Q: What does SevenNet-l3i5 (machine-learned potential) give for Pb6SeTe5 in P-3m1, no. 164 (+2% uniaxial strain along [11-20])?
A: The volume is 34.7 Å³ per atom.

Q: What does DFT-r2SCAN give for In2AlSb3 in P3m1?
A: The volume is 33.2 Å³ per atom.

When unstrained MgSiO3 (Pbca) is measured, the volume is 10.43 Å³/atom (diffraction).
Q: What does rigid-ion Morse (force field) give for high-temperature clinoenstatite (MgSiO3) in C2/c (+1% uniaxial strain along [010])?
A: The volume is 11.1 Å³ per atom.

Task: estimate the PET-OMAD-S+D3(BJ) (machine-learned potential) result for In4SSeTe2 in P3m1, no. 156.
Answer: volume 29.4 Å³ per atom

Task: estimate the DFT-PBE result for Ga4Mn in Im-3m, no. 229 (-2% uniaxial strain along [110]).
Answer: volume 17.5 Å³ per atom

As measured, HfSiO4 (I41/amd) has a volume of 10.73 Å³/atom (diffraction).
Q: What does DFT-PBEsol give for HfSiO4 in Cmmm?
A: The volume is 10.2 Å³ per atom.

Task: estimate the PET-MAD-S 1.6 (machine-learned potential) result for SbSi in P6/mmm, no. 191.
Answer: volume 22.7 Å³ per atom

Measurements on Mg2SiO4 (Pnma) find a volume of 10.37 Å³/atom (295 K, diffraction).
Task: estimate the rigid-ion Morse (force field) result for Mg2SiO4 (dimagnesium silicate) in I-42d, no. 122.
Answer: volume 11.6 Å³ per atom